Simulation summary

Experiment gives ZnO (P63mc) a shear modulus of 45.5 GPa (single crystal, 298 K), a Young's modulus of 122 GPa (hexagonal, 293 K, polycrystal average from single-crystal data), a C11 of 207 GPa (hexagonal, single crystal, 293 K, ultrasonic), a C12 of 121.1 GPa (single crystal, 300 K), a C13 of 106.1 GPa (300 K) and a C33 of 210.6 GPa (single crystal). We ran PET-OMat-S (machine-learned potential) on wurtzite ZnO and found that its Voigt–Reuss–Hill shear modulus is 43.59 GPa, its modulus of elasticity (Hill average) is 117.0 GPa, its stiffness matrix element C11 is 180.7 GPa, its stiffness matrix element C12 is 96.85 GPa, its stiffness matrix element C13 is 89.93 GPa and its stiffness matrix element C33 is 198.6 GPa.
We ran DFT (PBEsol) on InScN$_{2}$ [P4/mmm, tetragonal] and found that its E$_{form}$ is -0.9 eV atom⁻¹.
Measurements on unstrained BN (hexagonal, P63/mmc) find a band gap of 6.4 eV (approximate). When h-BN (uniaxially strained by +1% along [11-20]) is calculated with GFN1-xTB (tight binding), the theoretical band-gap energy is 3.3 eV.
We ran r²SCAN+rVV10 on GeVCSn [R3m] (remark: doubtful: the average over energy may be far from the value at the Fermi level itself, and can even change the other way) and found that its mean density of states in a window of roughly ±0.2 eV centred on E$_{F}$ is 0.502 states/eV per atom.